{"formula": "CsMg3ZnPAs2", "sg": "Pmm2", "case": "-1% biaxial strain in the (010) plane", "xc": "HSE06 hybrid DFT", "calculated band gap [eV]": 1.65}
{"formula": "C7H5NO5", "sg": "P-1", "case": "+1.6% biaxial strain in the (100) plane, other dimensions held", "xc": "optB88-vdW", "calculated band gap [eV]": 2.62}
{"formula": "Cu₂P₂O₇", "sg": "P2₁/c", "xc": "CAM-B3LYP", "calculated band gap [eV]": 6.84}
{"formula": "Hg₂Zn₃Se₂STe₂", "sg": "P1", "case": "P1-type order, 54% pairs of dissimilar atoms", "xc": "HSE06 hybrid DFT", "calculated band gap [eV]": 0.93}
{"formula": "Ga₂PtNiN", "sg": "P4/mmm", "case": "under 10 GPa", "xc": "WC", "calculated band gap [eV]": 0.00}
{"formula": "L12 TiPt₃", "sg": "Pm-3m", "case": "-2% [110] uniaxial strain", "xc": "PBEsol+D3(BJ)", "calculated band gap [eV]": 0.00}
{"formula": "Mg₆SnO₈", "sg": "Fm-3m", "case": "biaxially strained by +1.5% in the (001) plane", "xc": "HSE06 hybrid DFT", "calculated band gap [eV]": 5.40}
{"formula": "GeC", "sg": "R3m", "case": "on the lattice of SiC", "xc": "HSE06 hybrid DFT", "calculated band gap [eV]": 3.00}
{"formula": "Mn6Fe3Co2Ni", "sg": "Cc", "xc": "HSE06 hybrid DFT", "calculated band gap [eV]": 0.00}
{"formula": "NbPtS4", "sg": "P2/m", "xc": "HSE06+D3(BJ)", "calculated band gap [eV]": 0.00}
{"formula": "K₂MnCl₄Br₂", "sg": "I4/mmm", "case": "+1.2% [001] uniaxial strain", "xc": "PBEsol+DMFT", "calculated band gap [eV]": 1.45}
{"formula": "stannite Cu₂ZnSiS₄", "experiment": "Cu2ZnSiS4 (α, orthorhombic): band gap = 3.25 eV", "xc": "HSE06 hybrid DFT", "calculated band gap [eV]": 2.56}
{"formula": "C10H4N4S4", "sg": "P21/c", "experiment": "optical gap = 2.61 eV (powder, diffuse reflectance)", "xc": "DFT-LDA", "calculated band gap [eV]": 1.79}
{"formula": "PtPdSi₂", "sg": "P2₁/m", "case": "biaxially strained by +3.6% in the (010) plane", "xc": "optB88-vdW", "calculated band gap [eV]": 0.00}
{"formula": "LiLuRhSb", "sg": "F-43m", "case": "on the lattice of LiScRhSb", "xc": "HISS", "calculated band gap [eV]": 1.19}
{"formula": "InAsS", "sg": "C2/m", "case": "on the lattice of InSbS", "xc": "TASK", "calculated band gap [eV]": 1.26}
{"formula": "MnIrPt₆", "sg": "I4/mmm", "case": "biaxially strained by +2.4% in the (001) plane", "xc": "DFT-LDA", "calculated band gap [eV]": 0.00}
{"formula": "ZnSnS", "sg": "P3m1", "case": "using the HgSnS cell parameters", "xc": "HSEsol", "calculated band gap [eV]": 0.00}
{"formula": "PbZnS2", "sg": "R-3m", "case": "at 1.5 GPa", "xc": "LDA (VWN)", "calculated band gap [eV]": 0.00}
{"formula": "BiZnPTe", "sg": "R-3m", "xc": "HSE06+D3", "calculated band gap [eV]": 0.99}
{"formula": "β-Ga₂Se₃", "sg": "Cc", "case": "+2% [001] uniaxial strain", "experiment": "unstrained Ga2Se3 (β, Cc): band gap = 1.98 eV (300 K, indirect, optical absorption)", "xc": "HSEsol", "calculated band gap [eV]": 1.98}
{"formula": "delafossite PdCoO2", "sg": "R-3m", "case": "+3.6% shear strain between [1-100] and [0001]", "experiment": "unstrained PdCoO2 (delafossite, R-3m): band gap = 0 eV (metallic, no gap)", "xc": "DFT (PBEsol)", "calculated band gap [eV]": 0.00}
{"formula": "dolomite (CaMgC₂O₆)", "xc": "evGW0@r²SCAN", "calculated band gap [eV]": 9.18}
{"formula": "cubic KCdF₃", "case": "using the RbCdF₃ cell parameters", "xc": "DD-r²SCANH", "calculated band gap [eV]": 8.10}